Compound; Symmetry; System; Theory; Remark; Volume [Å³ per atom]; expt.
CuPt; P4/mmm; -; r²SCAN; -; 13.5; -
Sr4BiAs; Cmcm; -; PET-OMAD-S (machine-learned potential); -; 34.8; -
Ti3ZnC; P63/mmc; -; DFT-LDA; -; 13.2; -
CoCu5; P4/mmm; ε_[001] = +2.25%, uniaxial; GGA-PBEsol; -; 11.2; -
ordered In0.6Ga0.4As0.2Sb0.8; R3m; -; r²SCAN+SOC; -; 31.3; -
ordered Mg0.25Cd0.75; I4/mmm; -; GGA-PBEsol; -; 20.7; Mg0.25Cd0.75 (P63/mmc): volume 21.22 Å³/atom (diffraction)
Sc6NiRu2Ir3; C2/m; -; HISS; -; 16.2; -
Ag2ZnHfTe4; I-42m; -; GGA-PBEsol; -; 30.9; -
AlSc2Zr; P4/mmm; -; PET-MAD-S 1.6 (machine-learned potential); -; 21.8; -
AgIn2SbS2; I-4m2; -; PET-MAD-S 1.6 (machine-learned potential); -; 27.8; -
PdAuAgIn; P42/mmc; -; optB88-vdW; -; 18.2; -
V3Cr; Fm-3m; -; GGA-PBEsol; -; 12.4; -
CaCu4Zn2; I4/mmm; -; HISS; -; 15.3; -
Zn2PdNi; P4/mmm; -; r²SCAN; -; 12.8; -
ordered In0.2Al0.8N; R-3m; under 8 GPa; DFT-LDA; -; 8.7; -
CaZnO2; I41/amd; -; SevenNet-0 (machine-learned potential); -; 12.2; -
ordered LiGe0.5Si0.5S2; Fmm2; -; PET-OMat-S (machine-learned potential); -; 20.7; -
chalcopyrite cadmium germanium diarsenide; -; -; HSE; -; 25.3; -
CsBrF2; Pnnm; (010) biaxial strain, ε = +0.5%; GGA-PBEsol; -; 27.5; -
Mg4SnS4Te; R3m; -; r²SCAN; -; 20.6; -
Pd4AuSn; C2/m; ε_[001] = -1.5%, uniaxial; GGA-PBEsol; -; 15.6; -
MnRh2; C2/m; -; HSE; not the ground state; 14.1; -
Ti3V3C5N; P4/mmm; -; GGA-PBEsol; -; 9.2; -
Rh4AgLi; Pmmm; -; GGA-PBEsol; -; 13.7; -
LaCu2BiO2Se2; P4mm; -; HSE; -; 17.8; -
Ga4BNP4; R3m; -; r²SCAN; -; 16.7; -
chalcopyrite cadmium silicon diphosphide; -; (100) biaxial strain, ε = +1%; GGA-PBEsol; -; 21.1; -
Sn3Si2Ge; Imm2; -0.5% biaxial strain in the (001) plane; r²SCAN; -; 27.4; -
Au2CdSnS3Te; Cm; -; GGA-PBEsol; -; 25.2; -
BaZn2Al2; P4/mmm; -; optPBE-vdW; -; 22.9; -
Ag2InGaGeO6; C2; -; r²SCAN; -; 13.6; -
Mg2SiS4; I-42m; -; HSE; -; 23.5; -